{"compound": "alpha-K2Bi8Se13", "system": "substitutional iodine impurity at the selenium site (ISe) (site 4 of 7), 1 in 26", "method": "DFT-HSE06", "calculated max. energy gap near EF [eV]": 1.252, "calculated HOMO-LUMO gap [eV]": 0.000, "lab value": "undoped K2Bi8Se13 (phase not stated): band gap 0.76 eV"}
{"compound": "AuCuZn2", "space_group": "No. 59", "system": "(1 0 0) facet, 8.8 Å film", "method": "DFT-HSE06", "calculated electronic band gap [eV]": 0.00}
{"compound": "ScAgW2O8", "space_group": "I-4m2", "method": "DFT-r2SCAN", "cell volume per atom [Å^3/atom]": 13.9}
{"compound": "TiRh2Ni", "space_group": "No. 123", "method": "DFT (LDA)", "density of electronic states g(E) within roughly 0.4 eV on either side of the Fermi level [states/eV per atom]": 0.942}
{"compound": "tungsten diarsenide", "space_group": "No. 36", "system": "(0 1 0) facet, 11.7 Å film", "method": "vdW-DF2", "calculated electronic band gap [eV]": 0.00}
{"compound": "MgBe7C4", "space_group": "No. 215", "method": "DFT-PBEsol", "remark": "doubtful", "average electronic part of the relative permittivity": 7.237, "directionally averaged long-wavelength refractive index": 2.690}
{"compound": "Cs4RbCuSb2", "space_group": "No. 166", "method": "DFT-HSE06", "calculated electronic band gap [eV]": 1.25}
{"compound": "AgHg2InTe4", "space_group": "I-42m", "system": "I substituting for Te, 1 in 16", "method": "GAM", "remark": "doubtful: it includes the strain energy of another functional's geometry", "substitutional energy [eV]": -0.36}
{"compound": "YRuRh2C", "space_group": "No. 123", "system": "neutral rhodium vacancy defect (VRh), 30-atom cell, from the pure elements", "method": "PET-OMat-S (machine-learned potential)", "formation energy E_f [eV]": 1.24}
{"compound": "Ca2Hf2Ge2O9Cl", "space_group": "No. 1", "system": "close pair", "method": "rev-vdW-DF2", "remark": "doubtful: it includes the strain energy of another functional's geometry", "energy change ΔE on forming the pair from isolated defects [eV]": -2.878}
{"compound": "Rb2NbSeCl5", "space_group": "No. 107", "method": "PBEsol+DMFT", "largest screened d-shell local moment in the paramagnetic phase [μ_B]": 0.037, "maximum equal-time d-shell moment [μ_B]": 1.564}
{"compound": "TaNb2WCo12", "space_group": "No. 156", "method": "r²SCAN+SOC", "density of electronic states g(E) within roughly 0.4 eV on either side of the Fermi level [states/eV per atom]": 0.844}
{"compound": "Heusler NbCo2Al", "space_group": "No. 225", "method": "rSCAN", "calculated electronic band gap [eV]": 0.00}
{"compound": "wurtzite AlAs", "space_group": "P63mc", "method": "GFN1-xTB (tight binding)", "cell volume per atom [Å^3/atom]": 21.7, "lab value": "AlAs (F-43m): volume 22.67 Å³/atom (diffraction)"}
{"compound": "Hf2Pd2Te7Cl", "space_group": "P-3m1", "system": "middle pair", "method": "rVV10", "remark": "doubtful", "energy change ΔE on forming the pair from isolated defects [eV]": 0.823}
{"compound": "La6ZnIn", "space_group": "No. 139", "method": "DFT-HSE06", "remark": "doubtful: it includes the strain energy of another functional's geometry", "heat of formation [eV per atom]": -0.22}
{"compound": "V14MoIr", "space_group": "No. 123", "system": "neutral vanadium vacancy defect (Va_V) (site 1 of 5), 32-atom cell, from the pure elements", "method": "DFT-PBEsol", "formation energy E_f [eV]": 3.22}
{"compound": "Y2SnTe4", "space_group": "C2/m", "system": "(001) surface, 13.5 Å film", "method": "DFT-PBEsol", "conduction band minimum below the vacuum level [eV]": 4.49}
{"compound": "Hf2In4Ga", "space_group": "No. 127", "system": "(1 0 0) facet, 10.0 Å film", "method": "DFT-r2SCAN", "density of electronic states g(E) within roughly 0.2 eV on either side of the Fermi level [states/eV per atom]": 0.700}
{"compound": "Mg6Pt2Ag", "space_group": "No. 164", "system": "(10-11) facet, 3.6 Å film", "method": "SevenNet-0 (machine-learned potential)", "E_surf [J/m2]": 0.82}
{"compound": "Hf3Zr3MnSn2", "space_group": "No. 189", "method": "DFT-PBEsol", "heat of formation [eV per atom]": -0.41}
{"compound": "Sn3GeSi2", "space_group": "No. 8", "system": "neutral antisite germanium on the tin sublattice (GeSn) (next to 1 Ge and 3 Sn), 36-atom cell, from the pure elements", "method": "SG4", "remark": "doubtful: it includes the strain energy of another functional's geometry", "formation energy E_f [eV]": 0.07}
{"compound": "Hf3Fe2In", "space_group": "No. 123", "method": "DFT-r2SCAN", "heat of formation [eV per atom]": -0.13}
{"compound": "ScRuIn", "space_group": "No. 107", "system": "(1 1 0) facet, 11.8 Å film", "method": "PET-OMat-S (machine-learned potential)", "E_surf [J/m2]": 1.24}